Simulation summary

At the HSE level, Al1 In2 Pd1 Rh2 Zr3 in No. 38 (biaxially strained by -1% in the (001) plane) shows a calculated VBM–CBM gap of 0.00 eV.

At the r²SCAN level, Fe3 Ni2 Y1 in No. 191 shows a DOS near EF (about ±0.2 eV) of 0.646 states/eV per atom, a spin polarization P close to the Fermi level of -55.18 % and a highest spin magnetic moment among all atomic sites of 2.868 μ_B.

According to HSE, Si2CN4 in Aea2 (+1% uniaxial strain along [010], other dimensions held) (remark: doubtful) has an orientationally averaged effective hole mass (harmonic average) of 1.925 mₑ.

According to PET-OMat-S (machine-learned potential), Al6 Cu1 Ir2 Pt3 in No. 65 has a formation energy of -0.82 eV atom⁻¹.

At the r2SCAN+SOC level, L10 NiPt in P4/mmm shows a DOS near EF (about ±0.2 eV) of 1.014 states/eV per atom, a highest spin magnetic moment among all atomic sites of 0.862 μ_B and a maximum absolute site-resolved orbital moment m_orb of 0.065 μ_B. As measured, Ni0.5Pt0.5 (alloy, Fm-3m) has an ordered moment of 0.28 μB (for Ni, magnetic diffuse neutron scattering).

According to DD-PBE0, At1 Ba1 Na1 O6 Sr1 in No. 216 has a calculated minimum direct band gap of 3.430 eV.

According to GGA-PBEsol, O2 Ta1 in No. 14 has a DOS near EF (about ±0.4 eV) of 0.146 states/eV per atom and a relative energy (rutile phase = 0) of -25.52 meV/atom.

At the Tersoff (force field) level, Be1 O1 in No. 136 shows a volume per atom of 7.9 Å3/atom. In experiments on it, the volume is 6.97 Å³/atom (diffraction).